According to rigid-ion Morse (force field), GeSi₂O₆ (C2, No. 5) (-1.5% biaxial strain parallel to (100)) has an energy relative to the unstrained cell of 1.295 meV/atom and a mean in-plane stress, positive in tension of -1.056 GPa.
At the GW (G0W0 from PBE) level, rutile TiO₂ (P4₂/mnm, No. 136) (+3% biaxial strain parallel to (110)) shows a theoretical smallest direct gap of 3.172 eV. As measured, unstrained TiO2 (rutile, P42/mnm) has a smallest direct gap of 3.2 eV.
At the GGA-PBEsol level, VSi (Cmmm, No. 65) shows a lowest optical phonon at the zone centre (negative if imaginary) of -63.30 cm⁻¹.
At the GGA-PBE level, CoCrAs (P6̄2m, No. 189) (remark: not the ground state) shows a density of states within about 0.2 eV of the Fermi level of 1.008 states/eV per atom, a spin polarisation near the Fermi level of 26.37 % and a largest spin moment on one atom of 2.508 μB.
According to GGA-PBEsol, VO₂(R) (-0.5% biaxial strain parallel to (001)) (remark: doubtful) has a volume of 9.5 Å³ per atom. In the lab, unstrained VO2 (P42/mnm) shows a volume of 9.77 Å³/atom (diffraction).
At the GGA-PBE level, Al₂Ga₂InSb₅ (R3m, No. 160) (-1% biaxial strain parallel to (0001)) shows a strain normal to the (0001) plane of 0.496 %.
According to GGA-PBEsol, KScO2 (R-3m) (+3% uniaxial strain along [1-100], other dimensions held) has a lowest optical phonon at the zone centre (negative if imaginary) of 117.9 cm⁻¹.
At the GGA-PBEsol level, GaAlP₂ (Pmmn, No. 59) shows a volume of 16.3 Å³ per atom.
At the r2SCAN meta-GGA level, CuAu-ordered GaAlAs₂ (P4̄m2, No. 115) (uniaxially strained by +0.5% along [100]) shows an energy relative to the unstrained cell of 0.211 meV/atom and a uniaxial stress, positive in tension of 0.593 GPa.
At the GLLB-SC level, Pb₄S₃Se (Pm, No. 6) shows a hole mass (harmonic mean over directions) of 0.144 m_e.
According to HSE06@PBE, a sheet of SnS2 (+1.5% biaxial strain in its plane) has a theoretical smallest direct gap of 2.681 eV.
At the GGA-PBEsol level, GeSi3O8 (Cmmm) (+1.6% biaxial strain in the (001) plane) shows a theoretical smallest direct gap of 3.689 eV.